| crystal | symmetry | system | experimental value | theory | remark | V/N [A^3/atom] |
|---|---|---|---|---|---|---|
| Ag$_6$GaSb | Pmm2, No. 25 | - | - | GGA-PBEsol | - | 18 |
| ordered In$_{0.4}$Ga$_{0.6}$As | R3m, No. 160 | - | - | LDA | - | 24 |
| ordered Zr$_{0.25}$Ti$_{0.75}$Si$_{0.5}$Ge$_{0.5}$ | Pm, No. 6 | biaxial ε$_∥$ = -1%, (001) plane | - | r²SCAN | - | 16 |
| WReS$_3$Se | P3m1, No. 156 | - | - | PBE+D3(BJ) | - | 18 |
| CdGe2I6 | P-3m1 | - | - | LDA | - | 33 |
| MgZnHg6SeSTe6 | R3m | +1.5% biaxial strain in the (0001) plane | - | PET-OMat-S+D3(BJ) (machine-learned potential) | - | 32 |
| face-centered cubic Rh | - | P = 12 GPa | Rh (Fm-3m) at ambient pressure: volume 13.75 Å³/atom (diffraction) | LDA | - | 13 |
| RuMn$_3$O$_8$ | Pm, No. 6 | +1.6% axial strain in the [100] direction | - | GGA-PBE | not the ground state; doubtful | 11 |